According to r²SCAN, Cu$_{20}$Tb$_{3}$Sb$_{11}$ (F-43m) has a volume of 18 Å³/atom.
At the r²SCAN level, SrCaMgP2 (Cmc21) shows a volume of 25 Å³/atom.
At the r2SCAN+rVV10 level, strontium digallide (SrGa$_{2}$) (P6/mmm) shows a volume of 25 Å³/atom.
According to r2SCAN+U, gamma-sodium ferrite has a volume of 14 Å³/atom. As measured, NaFeO2 (Pna21) has a volume of 13.60 Å³/atom (diffraction).
According to r2SCAN+rVV10, lithium lead triiodide (LiPbI$_{3}$) (P2$_{1}$/m) has a volume of 39 Å³/atom.
At the r²SCAN level, HfBi$_{17}$Y$_{6}$O$_{36}$ (P1) shows a volume of 17 Å³/atom.
At the r²SCAN level, ScAgIn (P-62m) shows a volume of 21 Å³/atom.
At the r2SCANh level, Al$_{8}$AgLi$_{7}$Rb$_{16}$H$_{48}$ (C2/m) shows a volume of 15 Å³/atom.
At the r²SCAN level, GaPtZr$_{4}$ (P4/mcc) shows a volume of 20 Å³/atom.
According to r2SCAN+rVV10, Cu$_{4}$S$_{3}$I (Pmn2$_{1}$) has a volume of 19 Å³/atom.
At the optB86b-vdW level, CuBa$_{4}$ (C2/m) shows a volume of 47 Å³/atom.
According to r2SCAN+rVV10, Fe$_{2}$Ba$_{3}$O$_{6}$ (I4/mmm) has a volume of 15 Å³/atom.